BeAl in P-6m2, at 12 GPa by DFT (LDA) => cell volume per atom 11.1 Å³ per atom
ordered W0.75Mo0.25O3 in P4mm, at 4 GPa by SevenNet-0 (machine-learned potential) => cell volume per atom 14.2 Å³ per atom
PdNiGe in P6_3/mmc by SevenNet-l3i5 (machine-learned potential) => cell volume per atom 13.6 Å³ per atom
ZrNbSiGe in Pmm2, at 12 GPa by DFT (LDA) => cell volume per atom 15.6 Å³ per atom
ordered In0.2Ga0.6Al0.2P in R3m by DFT-PBE => cell volume per atom 21.9 Å³ per atom
ruthenium in Fm-3m by DFT-PBE => cell volume per atom 13.9 Å³ per atom; vs experiment: Ru (P63/mmc): volume 13.55 Å³/atom (diffraction)
InBNSb in P3m1 by PET-MAD-S 1.6 (machine-learned potential) => cell volume per atom 17.4 Å³ per atom
Zr5MnSb9 in P4/n by DFT-PBE => cell volume per atom 23.7 Å³ per atom
ScFe6Ge6 in P6/mmm by DFT-PBE => cell volume per atom 13.8 Å³ per atom; vs experiment: volume 13.66 Å³/atom (diffraction)
InGaPAs in P3m1, +3% biaxial strain in the (0001) plane by DFT-PBE => cell volume per atom 26.3 Å³ per atom
ordered RbCl0.5Br0.5 in P4/mmm, +1.5% biaxial strain in the (001) plane by DFT-PBE => cell volume per atom 35.4 Å³ per atom
NbPt2Se6 in P-3m1 by rev-vdW-DF2 => cell volume per atom 21.6 Å³ per atom
ordered Hf0.2Ti0.8Se2 in P-3m1, -0.75% biaxial strain in the (0001) plane by PBE+D3(BJ) => cell volume per atom 21.0 Å³ per atom
ordered BeSn0.5Si0.5N2 in Aem2 by SevenNet-0+D3(BJ) (machine-learned potential) => cell volume per atom 9.5 Å³ per atom
BaHgAsF in P4/nmm by vdW-DF-cx => cell volume per atom 22.4 Å³ per atom
ordered InSe0.5S0.5 in P2_1/m by DFT (LDA) => cell volume per atom 23.3 Å³ per atom
alpha-PbO2-type magnesium hydride by DFT-r2SCAN => cell volume per atom 9.8 Å³ per atom; vs experiment: MgH2 (P42/mnm): volume 10.27 Å³/atom (diffraction)
Ga3PAs2 in I-4m2 by DFT (LDA) => cell volume per atom 21.2 Å³ per atom
δ′-Ti2N in I41/amd, +2% biaxial strain in the (100) plane by DFT-PBEsol => cell volume per atom 12.7 Å³ per atom; vs experiment: unstrained Ti2N (I41/amd): volume 12.58 Å³/atom (diffraction)
Ti3HfCN3 in R3m, +3% biaxial strain in the (0001) plane by PET-OMAD-S (machine-learned potential) => cell volume per atom 10.4 Å³ per atom
Ta2W3 in Fmmm, +2% uniaxial strain along [100] by DFT-PBEsol => cell volume per atom 16.5 Å³ per atom
Cu3AuCl4 in I4/mmm by DFT-PBE => cell volume per atom 18.7 Å³ per atom
platinum silicide in P6_3mc by DFT-r2SCAN => cell volume per atom 19.2 Å³ per atom; vs experiment: PtSi (Pnma): volume 14.95 Å³/atom (diffraction)
Cu6SnPb in Pmm2 by DFT-PBEsol => cell volume per atom 14.4 Å³ per atom
SnZnSSe in P3m1 by DFT (LDA) => cell volume per atom 25.8 Å³ per atom
ordered In0.875Al0.125As in Pmm2, +1.5% biaxial strain in the (001) plane by WC => cell volume per atom 28.3 Å³ per atom
AuGaTe2 in P3m1, -2% biaxial strain in the (0001) plane by optB88-vdW => cell volume per atom 31.9 Å³ per atom
In2SbBi in P2_1/m by PET-OMAD-S (machine-learned potential) => cell volume per atom 28.3 Å³ per atom
H2ZnSiO4 in Pm by DFT-PBEsol => cell volume per atom 7.3 Å³ per atom
alpha-aluminium phosphate by DFT-PBE => cell volume per atom 13.8 Å³ per atom; vs experiment: volume 12.89 Å³/atom (diffraction)
LiBe2BO3F2 in R32 by SevenNet-l3i5 (machine-learned potential) => cell volume per atom 10.1 Å³ per atom
silica in P6_222, +1% uniaxial strain along [1-100] by MACE-MPA-0 (machine-learned potential) => cell volume per atom 14.0 Å³ per atom; vs experiment: unstrained SiO2 (P6222): volume 13.23 Å³/atom (diffraction)